Computed values

DFT-PBEsol run on MgTlInCl4 (Cm) finished: volume per atom = 25.9 Å3/atom
MACE-MPA-0 (machine-learned potential) run on L10 NiFe (P4/mmm) finished: volume per atom = 11.4 Å3/atom [observed: volume 11.49 Å³/atom (diffraction)]
DFT-PBEsol run on monoclinic BeCsBr3 (C2/m) finished: volume per atom = 32.4 Å3/atom
DFT-r2SCAN run on rhombohedral GaSiP (R3m) finished: volume per atom = 20.2 Å3/atom
r2SCAN+rVV10 run on hexagonal PbFe3Si2 (P-6m2) finished: volume per atom = 15.7 Å3/atom
DFT (LDA) run on orthorhombic AlPd2Pt (Fmmm) finished: volume per atom = 14.0 Å3/atom
PET-OMat-S (machine-learned potential) run on tetragonal ordered Sr0.5Ca0.5Se3 (P-4) finished: volume per atom = 25.5 Å3/atom
DFT-r2SCAN run on trigonal HfSrAs2O8 (P-3m1) finished: volume per atom = 15.1 Å3/atom
DFT (LDA) run on monoclinic ScSbSe3 (P21/m), uniaxial strain ε = -2% along [100] finished: volume per atom = 24.8 Å3/atom
DFT-HSE06 run on RaS (P63/mmc) finished: volume per atom = 35.3 Å3/atom
WC run on AlSiP (P3m1) finished: volume per atom = 20.8 Å3/atom
PET-OMat-S (machine-learned potential) run on Cu5Al (P-62m) finished: volume per atom = 12.2 Å3/atom
DFT-PBEsol run on tetragonal Al2SSe2 (I41md) finished: volume per atom = 26.8 Å3/atom
rSCAN run on monoclinic Ga2S2Se (Cc), -2% (001) biaxial strain finished: volume per atom = 22.5 Å3/atom
vdW-DF3-opt1 run on Pt2Si (Fm-3m) finished: volume per atom = 15.5 Å3/atom [observed: Pt2Si (I4/mmm): volume 15.49 Å³/atom (diffraction)]
DFT-r2SCAN run on orthorhombic SnIrFeMn (Pmmm) finished: volume per atom = 15.1 Å3/atom
DFT-r2SCAN run on fluorite-type PtSn2 (Fm-3m), -1% biaxial strain in the (111) plane finished: volume per atom = 22.6 Å3/atom [observed: unstrained PtSn2 (Fm-3m): volume 22.25 Å³/atom (diffraction)]
DFT (LDA) run on tetragonal Ga3CuAs2Se2 (P-4m2) finished: volume per atom = 21.7 Å3/atom
vdW-DF3-opt2 run on trigonal GeGaSbSe (P3m1) finished: volume per atom = 27.0 Å3/atom
DFT-PBEsol run on hafnon (HfSiO4), uniaxial strain ε = +1% along [001] finished: volume per atom = 10.7 Å3/atom [observed: unstrained HfSiO4 (I41/amd): volume 10.73 Å³/atom (diffraction)]
DFT-PBEsol run on hexagonal Li2CO3 (P63/mcm) finished: volume per atom = 8.0 Å3/atom [observed: Li2CO3 (C2/c): volume 9.73 Å³/atom (diffraction)]
rVV10 run on MoV2S6 (R-3) finished: volume per atom = 17.8 Å3/atom
r2SCAN+rVV10 run on monoclinic Pt3TeSOSe3 (Cm) finished: volume per atom = 20.2 Å3/atom
SevenNet-l3i5 (machine-learned potential) run on C15 ZrCr2 (Fd-3m) finished: volume per atom = 15.2 Å3/atom [observed: volume 15.65 Å³/atom (diffraction)]